formula  space group  system  observed  functional  volume per atom [Å3/atom]
PdGeS4  P2/m  -  -  vdW-DF-C09  18.7
K2TlCl3  Immm  -  -  DFT-LDA  29.0
ZrRu3C  Pm-3m  -  -  LAK  14.0
TaWS2Se2  P3m1  -  -  r²SCAN+D3(BJ)  20.0
Au3Sn6BiSb2  C2/m, #12  -  -  HISS  25.7
Cu2MgGeTe4  I-4, #82  -  -  DFT (r2SCAN)  28.5
Li4AgAu3S4  C2/m, #12  -  -  SevenNet-l3i5 (machine-learned potential)  19.8
PbCdSnS3  P3m1  +0.75% biaxial strain in the (0001) plane  -  DFT-LDA  22.4
Au2Pb2BiSb  P-4m2, #115  -  -  AM05  27.2
MnCo  Pmma, #51  at 2 GPa  -  MEAM (force field)  11.3
AgCuZnSiSe4  I-4, #82  -  -  DFT (PBEsol)  22.1
Rb2LiYI6  Fm-3m  -  -  WC  40.5
Heusler ScCu2In  Fm-3m  +2% biaxial strain in the (001) plane  unstrained ScCu2In (Fm-3m): volume 16.09 Å³/atom (diffraction)  DFT (PBEsol)  16.0
wurtzite BeTe  P63mc  -0.75% biaxial strain in the (11-20) plane  -  DFT (r2SCAN)  22.4
MgTe (magnesium telluride)  R-3m, #166  -2% [11-20] uniaxial strain  unstrained MgTe (P63mc): volume 33.00 Å³/atom (diffraction)  vdW-DF  35.7
PbCdSSe  P63mc, #186  at 1 GPa  -  r²SCAN+rVV10  27.5
Ag2CdZrO4  I-4, #82  -  -  DFT (PBEsol)  16.1
AgZnAlSe3  P1, #1  -  -  DFT (r2SCAN)  24.0
LaAu4In  F-43m, #216  -  -  SOGGA  20.2
TaRu5Si4  P4/mmm, #123  -  -  r²SCAN+SOC  13.0
Ca3AlGaAs4  C2, #5  -  -  DFT-LDA  23.0
Ca2La4Pd3Pt3  I4/mmm, #139  -  -  DFT (r2SCAN)  23.5
MgSe (magnesium selenide)  Pmmn, #59  -  -  PET-OMAD-S (machine-learned potential)  28.1
Cd3SSe2  P3m1, #156  -  -  hybrid DFT (HSE06)  27.8
Ru6Ge2Si  P-6, #174  -  -  MACE-MPA-0 (machine-learned potential)  14.3
CaZn3  Pm-3m, #221  -  -  hybrid DFT (HSE06)  20.7
AuCu2Zn  I-4m2, #119  -  -  DFT (r2SCAN)  13.5
CoPt3  Pm-3m, #221  -  volume 14.06 Å³/atom (diffraction)  HSE12s  14.8
LiMg2Ir3Ni3Ga3  Imm2, #44  -  -  DFT (PBEsol)  12.9
K2PtSe2  Cmc21, #36  -  -  DFT (PBEsol)  27.3
InAl2BN4  P-42m, #111  (001)-plane biaxial strain: +1%  -  CHGNet 0.3.0 (machine-learned potential)  10.5
MgGeSb2O8  C2/m  -  -  optB88-vdW  12.7